DFT results

formula	space group	functional	remark	result	expt.
orthorhombic MoI2 (molybdenum iodide)	Cmce	r2SCAN+rVV10	-	lattice constant a 15.826 Å; lattice constant b 12.637 Å; lattice constant c 12.634 Å	a = 15.803, b = 12.562, c = 12.562 Å (diffraction, on the paper's own axes)
rhombohedral NaLuS2 (sodium lutetium sulfide)	R-3m	r2SCANh	-	theoretical band gap 3.3 eV	-
monoclinic NbS2Cl2	C2/m	DFT (PBE)	it relaxed far from the starting structure	lattice constant a 6.365 Å; lattice constant b 11.184 Å; lattice constant c 8.251 Å; cell angle β 113.88 degrees	a = 6.278, b = 11.091, c = 6.693 Å (crystal structure determination, on the paper's own axes)
cubic GdB6 (gadolinium boride)	Pm-3m	DFT (PBEsol)	-	spin moment of Gd 6.78 μB	ordered moment 6.9 μB (for Gd, neutron diffraction)